DFT results

With PET-OMat-S (machine-learned potential), we obtain for hexagonal Li2AgP (space group P6_3/mmc) a stiffness matrix element C44 of 22.00 GPa.
With PET-OMAD-S (machine-learned potential), we obtain for GaAl4P3As2 (space group R3m) a stiffness matrix element C44 of 35.14 GPa.
Calculations on HfZr2N3 (space group P-3m1) with PET-OMAD-S (machine-learned potential) yield a stiffness matrix element C44 of 187.0 GPa, a ν (Hill average) of 0.262, a speed of sound (longitudinal, polycrystalline) of 6.779 km/s, a S-wave velocity of the polycrystalline material of 3.850 km/s and a Debye characteristic temperature from elastic data of 562.2 K.
With MACE-MPA-0 (machine-learned potential), we obtain for rhombohedral CdHg6Se2Te5 (space group R3m) a stiffness matrix element C44 of 11.54 GPa and a ν (Hill average) of 0.336.
With PET-MAD-S 1.6 (machine-learned potential), we obtain for In4AlP2As3 (space group I-4m2) a stiffness matrix element C44 of 39.60 GPa.
With PET-MAD-S 1.6 (machine-learned potential), we obtain for hexagonal Be3La2As4 (space group P-6m2) a stiffness matrix element C44 of 17.56 GPa and a maximum zone-centre phonon frequency ω_max of the modelled cell of 638.6 cm^-1.
With PBE, we obtain for nickel (Ni) a stiffness matrix element C44 of 128.2 GPa, a largest local magnetic moment (spin contribution) of 0.649 μ_B, a ν (Hill average) of 0.294, a speed of sound (longitudinal, polycrystalline) of 5.994 km/s, a S-wave velocity of the polycrystalline material of 3.236 km/s and a Debye characteristic temperature from elastic data of 485.4 K. Measurements on it find a C44 of 124.7 GPa (single crystal, 293 K, adiabatic), an ordered moment of 0.6 μB (for Ni, reduced to saturation at 0 K), a Poisson's ratio of 0.31 (293 K), a longitudinal speed of sound of 5814 m/s (293 K, unmagnetised, hard), a transverse speed of sound of 3 km/s (approximate) and a Debye temperature of 440 K (calorimetric, fit at T near theta/2).
Calculations on aluminum nitride (AlN) with r2SCAN+D3(BJ) yield a stiffness matrix element C44 of 123.9 GPa, a ν (Hill average) of 0.243, a speed of sound (longitudinal, polycrystalline) of 10.89 km/s, a S-wave velocity of the polycrystalline material of 6.350 km/s and a Debye characteristic temperature from elastic data of 963.6 K. When AlN (P63mc) is measured, the C44 is 118 GPa (hexagonal, single crystal, 298 K), the Poisson's ratio is 0.24 (ceramic, substrate material), the longitudinal speed of sound is 10.72 km/s (ceramic, hot pressed, 1% porosity), the transverse speed of sound is 6.27 km/s (ceramic, hot pressed, 1% porosity) and the Debye temperature is 950 K (wurtzite, 0 K, calorimetric).
Calculations on rhombohedral Cd2InGa3O8 (space group R-3m) with PBEsol yield a stiffness matrix element C44 of 46.70 GPa, a maximum zone-centre phonon frequency ω_max of the modelled cell of 656.5 cm^-1, a ν (Hill average) of 0.349, a speed of sound (longitudinal, polycrystalline) of 5.911 km/s, a S-wave velocity of the polycrystalline material of 2.848 km/s and a Debye characteristic temperature from elastic data of 415.6 K.
With PET-MAD-S 1.6 (machine-learned potential), we obtain for ScCu2N2I (space group P-6m2) a stiffness matrix element C44 of 26.65 GPa, a ν (Hill average) of 0.358, a speed of sound (longitudinal, polycrystalline) of 5.041 km/s, a S-wave velocity of the polycrystalline material of 2.370 km/s and a Debye characteristic temperature from elastic data of 326.3 K.
With PET-MAD-S 1.6 (machine-learned potential), we obtain for trigonal TaMoN2 (space group P-3m1) a stiffness matrix element C44 of 249.6 GPa.
With PBEsol, we obtain for Cd2HgS2Te (space group P3m1) a stiffness matrix element C44 of 12.09 GPa, a ν (Hill average) of 0.371, a speed of sound (longitudinal, polycrystalline) of 3.414 km/s, a S-wave velocity of the polycrystalline material of 1.544 km/s and a Debye characteristic temperature from elastic data of 170.7 K.
With MACE-MPA-0 (machine-learned potential), we obtain for rhombohedral Y2ScAlO6 (space group R3) a stiffness matrix element C44 of 79.75 GPa, a ν (Hill average) of 0.262, a speed of sound (longitudinal, polycrystalline) of 7.089 km/s, a S-wave velocity of the polycrystalline material of 4.027 km/s and a Debye characteristic temperature from elastic data of 583.1 K.
Calculations on trigonal lithium niobate with AM05 yield a stiffness matrix element C44 of 54.40 GPa, a ν (Hill average) of 0.250, a speed of sound (longitudinal, polycrystalline) of 6.415 km/s, a S-wave velocity of the polycrystalline material of 3.704 km/s and a Debye characteristic temperature from elastic data of 555.6 K. When it is measured, the C44 is 59.5 GPa (single crystal, constant electric field), the Poisson's ratio is 0.25, the longitudinal speed of sound is 6570 m/s, or 6.57 km/s, the transverse speed of sound is 3600 m/s (single crystal, quasi-shear wave, about 5 deg from Z axis in Y-Z plane) and the Debye temperature is 569.2 K (293 K, from elastic constants, Hill average from single-crystal elastic constants, resonance).
With MACE-MPA-0 (machine-learned potential), we obtain for trigonal TiWCN (space group P3m1) a stiffness matrix element C44 of 23.37 GPa and a ν (Hill average) of 0.382.
With PET-OMat-S (machine-learned potential), we obtain for Nb2VCN2 (space group I4/mmm) a stiffness matrix element C44 of 89.52 GPa, a ν (Hill average) of 0.287, a speed of sound (longitudinal, polycrystalline) of 7.778 km/s, a S-wave velocity of the polycrystalline material of 4.251 km/s and a Debye characteristic temperature from elastic data of 641.5 K.
Calculations on rhombohedral Co3Ni2Si10 (space group R-3m) with PET-OMat-S (machine-learned potential) yield a stiffness matrix element C44 of 53.17 GPa and a ν (Hill average) of 0.337.
With Stillinger-Weber (force field), we obtain for trigonal CdZn2Te2Se (space group P3m1) a stiffness matrix element C44 of 23.81 GPa, a maximum zone-centre phonon frequency ω_max of the modelled cell of 300.8 cm^-1 and an enthalpy of mixing ΔH_mix from the P3m1 end members CdZn2Se3 and CdZn2Te3 of 41.60 meV per atom.
Calculations on trigonal ordered In0.5Ga0.5Sb (space group P3m1) with LDA (remark: doubtful) yield a stiffness matrix element C44 of 21.38 GPa, a ν (Hill average) of 0.283, an empirically estimated Vickers hardness of 3.798 GPa, a speed of sound (longitudinal, polycrystalline) of 3.792 km/s, a S-wave velocity of the polycrystalline material of 2.086 km/s and a Debye characteristic temperature from elastic data of 221.0 K.
Calculations on tetragonal Si3GeSn2 (space group I-4m2) with MACE-MPA-0 (machine-learned potential) yield a stiffness matrix element C44 of 34.82 GPa, a ν (Hill average) of 0.320, an empirically estimated Vickers hardness of 4.222 GPa, a speed of sound (longitudinal, polycrystalline) of 4.960 km/s, a S-wave velocity of the polycrystalline material of 2.554 km/s and a Debye characteristic temperature from elastic data of 289.4 K.
With PET-OMAD-S (machine-learned potential), we obtain for CdAlGaS4 (space group I-4) a stiffness matrix element C44 of 32.30 GPa, a maximum zone-centre phonon frequency ω_max of the modelled cell of 439.1 cm^-1, a ν (Hill average) of 0.262, a speed of sound (longitudinal, polycrystalline) of 4.462 km/s, a S-wave velocity of the polycrystalline material of 2.533 km/s and a Debye characteristic temperature from elastic data of 298.7 K.
Calculations on rhombohedral Na3LiNb4N8 (space group R-3m) with MACE-MPA-0 (machine-learned potential) yield a stiffness matrix element C44 of 36.35 GPa, a maximum zone-centre phonon frequency ω_max of the modelled cell of 624.0 cm^-1, a ν (Hill average) of 0.262, a speed of sound (longitudinal, polycrystalline) of 6.899 km/s, a S-wave velocity of the polycrystalline material of 3.917 km/s and a Debye characteristic temperature from elastic data of 565.8 K.
Calculations on rhombohedral InScAlGaO6 (space group R3) with SevenNet-0 (machine-learned potential) yield a stiffness matrix element C44 of 71.56 GPa, a maximum zone-centre phonon frequency ω_max of the modelled cell of 641.9 cm^-1, an enthalpy of mixing ΔH_mix from the R3 end members InAlGa2O6 and InSc2AlO6 of -2.306 meV per atom, a ν (Hill average) of 0.323, a speed of sound (longitudinal, polycrystalline) of 7.261 km/s and a S-wave velocity of the polycrystalline material of 3.716 km/s.
With MACE-MPA-0 (machine-learned potential), we obtain for rhombohedral IrCo3Si4 (space group R3) a stiffness matrix element C44 of 116.5 GPa and a ν (Hill average) of 0.301.
With PET-OMat-S (machine-learned potential), we obtain for rhombohedral InVC2 (space group R3m) a stiffness matrix element C44 of 28.57 GPa, a ν (Hill average) of 0.360, a speed of sound (longitudinal, polycrystalline) of 5.795 km/s, a S-wave velocity of the polycrystalline material of 2.707 km/s and a Debye characteristic temperature from elastic data of 375.4 K.
Calculations on trigonal CoNi3Ag4Cu8 (space group P3m1) with PET-OMat-S (machine-learned potential) yield a stiffness matrix element C44 of 39.30 GPa, a maximum zone-centre phonon frequency ω_max of the modelled cell of 270.9 cm^-1, an enthalpy of mixing ΔH_mix from the P3m1 end members CoAgCu2 and NiAgCu2 of 7.551 meV per atom, a ν (Hill average) of 0.342, a speed of sound (longitudinal, polycrystalline) of 4.610 km/s and a S-wave velocity of the polycrystalline material of 2.262 km/s.
Calculations on tetragonal Zr2SnGeO8 (space group I-42m) with MACE-MPA-0 (machine-learned potential) yield a stiffness matrix element C44 of 40.85 GPa, a maximum zone-centre phonon frequency ω_max of the modelled cell of 700.0 cm^-1, a ν (Hill average) of 0.353, a speed of sound (longitudinal, polycrystalline) of 6.908 km/s, a S-wave velocity of the polycrystalline material of 3.289 km/s and a Debye characteristic temperature from elastic data of 491.2 K.
With SevenNet-0 (machine-learned potential), we obtain for tetragonal YSi2TaO8 (space group I-4) a stiffness matrix element C44 of 63.69 GPa, a maximum zone-centre phonon frequency ω_max of the modelled cell of 839.1 cm^-1, a ν (Hill average) of 0.309, a speed of sound (longitudinal, polycrystalline) of 6.994 km/s, a S-wave velocity of the polycrystalline material of 3.678 km/s and a Debye characteristic temperature from elastic data of 564.3 K.
With PET-MAD-S 1.6 (machine-learned potential), we obtain for trigonal Cd5HgS2Se4 (space group P3m1) a stiffness matrix element C44 of 13.35 GPa.
With MACE-MPA-0+D3(BJ) (machine-learned potential), we obtain for trigonal SnPb2Si3Ge6 (space group P31m) a stiffness matrix element C44 of 25.00 GPa, a ν (Hill average) of 0.305, a speed of sound (longitudinal, polycrystalline) of 4.040 km/s, a S-wave velocity of the polycrystalline material of 2.138 km/s and a Debye characteristic temperature from elastic data of 242.4 K.
With MACE-MPA-0 (machine-learned potential), we obtain for In3Ga2Al2As7 (space group R3m) a stiffness matrix element C44 of 21.24 GPa, a ν (Hill average) of 0.314 and an empirically estimated Vickers hardness of 3.720 GPa.
Calculations on rhombohedral TiSn2S3Se3 (space group R3) with SevenNet-0+D3(BJ) (machine-learned potential) yield a stiffness matrix element C44 of 5.34 GPa and a ν (Hill average) of 0.341.